formula, space group, system, functional, remark, result, measured
O2 S1, "P4_12_12, tetragonal", -, r²SCAN+rVV10, -, volume per atom 17.2 Å³/atom, "O2 S1 (Aea2): volume 18.45 Å³/atom (143 K, diffraction)"
Sb3AsO6, P21, -, r²SCAN+rVV10, -, heat of formation -1.40 eV atom⁻¹, -
Zr5BeSn3, P63/mcm, -, "PBEsol, Reuss's bound at 300 K", -, PBEsol-calculated K_Reuss at room temperature 115.4 GPa, -
ordered Cd0.5Zn0.5Se2C2N2, "P1, triclinic", -, hybrid DFT (HSE06), -, calculated band-gap energy 4.26 eV, -
B1 Pd3 Y1, "Pm-3m, cubic", -, DFT (r2SCAN), -, magnetic moment per atom 0.00 μB/atom, -
LiTl2ScCl6, R-3, -, DFT (r2SCAN), -, volume per atom 25.2 Å³/atom, -
GeSiO4, P-421m, -, DFT (r2SCAN), -, m_e* 0.39 m_0, -
LaI3, Cmcm, -, HSE06+D3, -, magnetic moment per atom 0.00 μB/atom, -
CaGa, Pm-3m, -, DFT (r2SCAN), -, volume per atom 24.3 Å³/atom, -
La1 Mg1 Pd1, "P-62m, hexagonal", -, DFT (PBEsol), -, lowest principal resistivity ρ_min at room temperature (phonon scattering only) 43.87 μΩ-cm; ratio of the largest to the smallest principal resistivity 1.59; electron-phonon resistivity at 77 K in the Ziman approximation 11.98 μΩ-cm; temperature coefficient of the phonon-limited resistivity at room temperature 0.35 % per K; Drude relaxation time at room temperature 9.3 fs; DFT-PBEsol intraband plasma frequency 3.00 eV, -
Bi1 Cr1 O3, "R3c, rhombohedral", -, DFT (r2SCAN), -, mass density 8.62 g/cm3; signed distance to the hull of all other phases (positive above) 21 meV atom⁻¹; cohesive energy 4.70 eV atom⁻¹, "Bi1 Cr1 O3 (perovskite, C2/c): density 8.715 g/cm³ (from unit-cell volume)"
ordered Sr0.5Ca0.5Rh2, "F-43m, cubic", -, DFT (r2SCAN), -, mass density 8.16 g/cm3; signed distance to the hull of all other phases (positive above) 18 meV atom⁻¹; cohesive energy 4.62 eV atom⁻¹; DOS at E_F 1.21 per eV per atom, -
Al1 Ba2 F2 Ge1, "P6_3/mmc, hexagonal", -, r²SCAN+rVV10, -, magnetic moment per atom 0.00 μB/atom, -
kesterite Cu2ZnSiS4, -, "temperature: 300, bands: hse06, carriers: holes, doping: 19", "AMSET (r²SCAN's bands fitted to HSE06's, with spin-orbit coupling)", -, "hole drift mobility along the second-best axis at room temperature from AMSET 23 cm2/V·s; fraction of hole scattering due to polar phonons in the pure crystal at room temperature 90 %; Fröhlich scattering rate for holes in the pristine material at room temperature 48.4 per ps; σ (p = 10¹⁹ cm⁻³, 300 K, AMSET) 22 S/cm; p-type Seebeck coefficient S (10¹⁹ cm⁻³, 300 K, AMSET) 470 uV/K", -
Au1 C2 Li1, "P-6m2, hexagonal", -, DFT (r2SCAN), -, magnetic moment per atom 0.00 μB/atom, -
Ag1 Ca1 Na1 O2, "I4mm, tetragonal", -, LAK, -, mass density 4.43 g/cm3, -
ordered Ga2Ge0.5Si0.5S2, "R3m, rhombohedral", -, r²SCAN+D4, -, m_e* 0.49 m_0, -
F1 Hg2 I1 Sr1, "P4/nmm, tetragonal", -, DFT (r2SCAN), -, optical transmission window width above the lowest-energy plasmon 1.35 eV; spectral width of the hyperbolic region 0.43 eV; C* 12; color coordinate L* 62; a* -4; yellowness (b*) -11, -
B1 Rh1, "P6_3/mmc, hexagonal", -, "r²SCAN+rVV10, from the Fermi surface", -, average plasma frequency 4.88 eV, -
LiCa2PtN2, Pmmm, -, "r²SCAN+rVV10, from the Fermi surface", -, average plasma frequency 4.14 eV, -
Br2 Cs3 Ge1 I3, "Pmm2, orthorhombic", -, hybrid DFT (HSE06), -, calculated band-gap energy 1.79 eV, -
Br1 Cl4 Sc1, "C2/c, monoclinic", -, r²SCAN+rVV10, -, volume per atom 28.6 Å³/atom, -
ordered Sr0.5Ca0.5Tl3, "P4/mmm, tetragonal", -, DFT (r2SCAN), -, magnetic moment per atom 0.00 μB/atom, -
K1 Na1 O3 Te1, "R3, rhombohedral", wavelength: 1064, "crystal optics for second-harmonic generation (r²SCAN+rVV10's bands, shifted to HSE06's gap)", -, birefringence value (Δn) at λ = 1064 nm 0.043; shortest phase-matching SHG output wavelength 397 nm, -
Br1 Hg2, "C2/m, monoclinic", -, r²SCAN+rVV10, -, heat of formation -0.27 eV atom⁻¹, -
Bi1 Br2 Ca1, "P-3m1, trigonal", -, hybrid DFT (HSE06), -, calculated band-gap energy 0.51 eV, -
Ca1 Hg1 Sr1, "Pnma, orthorhombic", -, hybrid DFT (HSE06), -, mass density 5.03 g/cm3; signed distance to the hull of all other phases (positive above) -14 meV atom⁻¹, -
YNi4B, P6/mmm, -, r²SCAN+rVV10, -, magnetic moment per atom 0.00 μB/atom, -
Ag2 Te1, "Pnma, orthorhombic", -, hybrid DFT (HSE06), -, calculated minimum direct energy gap 0.41 eV, -
Er1 Ge1 Nb1 O6, "P312, trigonal", -, hybrid DFT (HSE06), 4f levels left out, calculated minimum direct energy gap 4.81 eV, -
Cu6 Hf1 Si6 Y5, "P-31m, trigonal", -, "r²SCAN, from the optical spectrum", -, plasma frequency of the conduction electrons 3.06 eV, -
Ge1 Hg1 S4 Tl2, "I-42m, tetragonal", -, hybrid DFT (HSE06), -, calculated band-gap energy 1.55 eV, -